{"compound": "PdNi₆AgIn₄", "space_group": "#25", "system": "+1.5% biaxial strain in the (001) plane", "method": "DFT (PBEsol)", "calculated band gap [eV]": 0.00}
{"compound": "zinc-blende HfC", "space_group": "F-43m", "system": "at 4 GPa", "method": "PW91", "calculated band gap [eV]": 0.26}
{"compound": "Ta3VSe10", "space_group": "Pm", "system": "at 5 GPa", "method": "DFT (PBE)", "calculated band gap [eV]": 0.00}
{"compound": "wurtzite CdTe", "space_group": "#186", "method": "DFT (PBE)", "calculated band gap [eV]": 0.59, "expt.": "CdTe (P63mc): band gap = 1.47 eV (film, UV-Vis absorption)"}